Computed values

GGA-PBEsol run on Si in I41/amd, neutral Si vacancy, under -0.8% of biaxial strain in the (001) plane, 32-atom cell, from the pure elements finished: formation energy = 3.34 eV; vs lab value: Si (diamond, Fd-3m): vacancy formation energy 3.85 eV
LDA run on Pb5S4Se (100) surface in #139, 4.2-Å-thick slab finished: electron affinity = 3.45 eV
GGA-PBE run on Sn2NiPt in #58 finished: density of states within about 0.2 eV of the Fermi level = 0.414 states/eV per atom
r²SCAN+D3(BJ) run on AlGaTe2 in #156, sheet, number of layers: 1 (remark: doubtful) finished: electron affinity = 3.15 eV
RPBE run on L10 NiFe in P4/mmm, (110) surface, 7.0 Å film finished: density of states within about 0.2 eV of the Fermi level = 1.007 states/eV per atom, spin polarisation near the Fermi level = -67.84 %, largest spin moment on one atom = 2.985 μB
PET-MAD-S 1.6+D3(BJ) (machine-learned potential) run on InTe in #187, sheet, number of layers: 1 finished: cleavage energy = 0.29 J/m²
MACE-MPA-0 (machine-learned potential) run on 2H-MoTe2 in #194, neutral vacancy on the Mo sublattice (V(Mo)), 24-atom cell, Mo-rich growth conditions (remark: doubtful: it includes the strain energy of another functional's geometry) finished: formation energy = 2.08 eV
LDA run on Mo2W2SeTe7 in #156 finished: theoretical widest gap near the Fermi level = 0.551 eV, theoretical gap between filled and empty levels = 0.551 eV
GGA-PBE run on Zr4HfC2N3 in #8, neutral H interstitial defect (H(i)), pure-element reservoirs, 30-atom supercell finished: formation energy = 1.24 eV
GGA-PBEsol run on NbAlO4 in #60, Al-site Zn (Zn(Al)), substitution level 1/8 finished: theoretical widest gap near the Fermi level = 2.775 eV, theoretical gap between filled and empty levels = 0.000 eV
LDA run on Ti4HfCN4 in R3m finished: density of states within about 0.4 eV of the Fermi level = 0.377 states/eV per atom
LDA run on Fe3NiB2 in Fmm2, (110) surface, 3.5 Å film finished: mean distance to the nearest neighbour = 1.953 Å, distance between the film's outermost nuclei = 2.393 Å, shortest distance between two atoms = 1.819 Å
GGA-PBEsol run on TlKCl2 (10-10) surface in #164, 7.5-Å-thick slab finished: surface energy = 0.14 J/m²
MACE-MPA-0 (machine-learned potential) run on rutile SnO2, Sn-site Bi (Bi(Sn)), +3% (001) epitaxial strain, dopant fraction 1/8 finished: substitution energy = 2.31 eV
GGA-PBE run on InBP2 in #160, P-site Si (Si(P)) (3-fold site), biaxially strained by -1% in the ordered crystal's own (0001) plane, 1 out of 14 finished: lattice constant a = 3.646 Å, lattice constant c = 19.12 Å, mean distance from the doped site to its 3 nearest neighbours = 2.199 Å, change in volume per atom = 0.580 %
HSE run on SnGeSi2O8 in P3 finished: theoretical band gap = 4.86 eV
GGA-PBEsol run on Al3As2Bi in #119 finished: volume = 25.6 Å³ per atom
WC run on Sn2S3Se in #46, neutral H interstitial defect (H(i)), pure-element reservoirs, 24-atom supercell (remark: doubtful: it includes the strain energy of another functional's geometry) finished: formation energy = 0.25 eV
SevenNet-0 (machine-learned potential) run on HfNa8O6 in #148 finished: volume = 13.1 Å³ per atom
GGA-PBEsol run on Mo3Ir in P42/mmc, Ta substituting for Mo (site 2 of 2), under -1.2% of biaxial strain in the (001) plane, 1 in 24 finished: lattice constant a = 4.881 Å, lattice constant c = 4.999 Å, mean distance from the doped site to its 14 nearest neighbours = 2.868 Å, change in volume per atom = 0.353 %
r²SCAN run on Al2Sc3N5 in #12 finished: theoretical widest gap near the Fermi level = 0.879 eV, theoretical gap between filled and empty levels = 0.879 eV
GGA-PBEsol run on Zr2PtCu, (110) film, about 9 Å thick finished: lattice constant a = 4.682 Å, lattice constant b = 6.379 Å, mean distance to the nearest neighbour = 2.705 Å, height between the outermost atoms = 7.233 Å
LDA run on thortveitite-type In2Ge2O7 in C2/m, (110) surface, 10.6 Å film finished: ionization energy = 7.57 eV
BLYP run on GeS (11-20) surface in #160, 11.3-Å-thick slab finished: ionization energy = 4.56 eV; vs lab value: GeS (orthorhombic (GeS-type, Pnma)): ionisation energy 5.7 eV (photoemission)
LDA run on Al2NP (11-20) surface in #156, 5.2-Å-thick slab finished: ionization energy = 5.53 eV
PET-OMAD-S+D3(BJ) (machine-learned potential) run on hexagonal ZnTe (11-20) surface in #186, 8.6-Å-thick slab finished: surface energy = 0.54 J/m²; vs lab value: ZnTe (F-43m): surface energy 0.56 J/m² ((110) face, fracture energy, fracture experiments)
PBE+D3(BJ) run on BiSb3Se2Te4 in #8, sheet, number of layers: 1 finished: cleavage energy = 0.44 J/m²
PBE0@PBE run on wurtzite CdSe (11-20) surface, 4.3-Å-thick slab finished: ionization energy = 6.86 eV; vs lab value: CdSe (P63mc): ionisation energy 6.62 eV (photoemission)
PET-MAD-S 1.6 (machine-learned potential) run on TaHfC2 in #166, C-site B (B(C)), substitution level 1/14 finished: substitution energy = 0.46 eV
GGA-PBE run on MgNaBO3 in #15, B-site Ge (Ge(B)), x_Ge = 16.7% finished: net spin moment of the cell = 1 μB, largest spin moment on one atom = 0.309 μB
GGA-PBE run on Al4Ti, (100) film, thickness ≈ 11 Å, indexed as {210} in the underlying cubic cell, Ag substituted for the outermost Al finished: density of states within about 0.2 eV of the Fermi level = 0.585 states/eV per atom
r²SCAN run on PdPtSi2 in #31 finished: lattice constant a = 3.563 Å, lattice constant b = 5.578 Å, lattice constant c = 6.015 Å, density = 9.934 g/cm³, mean distance to the nearest neighbour = 2.424 Å, shortest distance between two atoms = 2.412 Å